Crystal	Space group	Case	Theory	Remark	Result	measured
AuRhFe2	No. 123	neutral V_Au, 32-atom supercell	PBEsol+DMFT	-	maximum long-time d-shell magnetic moment in the paramagnetic phase 2.632 μ_B; maximum instantaneous local moment of a d shell 2.837 μ_B	-
Pt3CoFe4(1 0 0) surface	No. 139	slab thickness = 9.4 Å	r²SCAN	-	density of states within about 0.2 eV of the Fermi energy 0.832 states/eV per atom; spin polarization P close to the Fermi level -65.90 %; maximum atom-resolved spin moment 3.389 μ_B	-
SnGeSeTe(0 1 0) surface	No. 160	slab thickness = 10.4 Å	HISS	-	computed band gap E_g 0.69 eV	-
SnHfS2Te2	No. 156	neutral V_S (site 1 of 4), 36-atom supercell	MS-B86bl	-	density of states within about 0.4 eV of the Fermi energy 0.410 states/eV per atom	-
GaY3S6	No. 36	Pb_Ga, 1 of 4 replaced	r²SCAN	-	computed largest eigenvalue gap in the neighborhood of the Fermi level 1.316 eV; computed ε(lowest unoccupied) − ε(highest occupied) 0.324 eV	undoped GaY3S6 (Cmc21): band gap = 2.88 eV (powder, optical absorption edge)
GaRh2CaSi(1 0 0) surface	No. 107	slab thickness = 6.2 Å	HSE06	doubtful: it includes the strain energy of another functional's geometry	surface formation energy 1.68 J m⁻²	-
V2MgCl6	No. 12	-	rVV10	not the ground state; doubtful	reciprocal of the direction-averaged inverse hole effective mass 5.827 mₑ	-
Sn2In2Ag3(0 0 1) surface	No. 12	slab thickness = 9.6 Å	HSE06	doubtful: it includes the strain energy of another functional's geometry	surface formation energy 0.42 J m⁻²	-
Ga5HfMg2	No. 12	Si_Ga (next to 8 Ga and 4 Hf), 1 of 20 replaced	BEEF-vdW	doubtful	density of states within about 0.4 eV of the Fermi energy 0.371 states/eV per atom	-
double perovskite OsCoSr2O6	No. 87	neutral V_Co, 40-atom supercell, elemental reference states	BEEF-vdW	doubtful: it includes the strain energy of another functional's geometry	ΔE_f 1.21 eV	-
HfCrP	-	(001) film, about 8 Å thick, with Nb for the outermost Hf	GGA-PBEsol	doubtful	average nearest-neighbor distance 2.440 Å; out-of-plane distance between the outermost atoms 5.819 Å; distance from a substituent to the closest unsubstituted atom of the slab 2.520 Å	-
Mg3Ga	P-6m2	(11-20) surface, 9.5 Å film	HSE06	-	computed band gap E_g 0.00 eV	-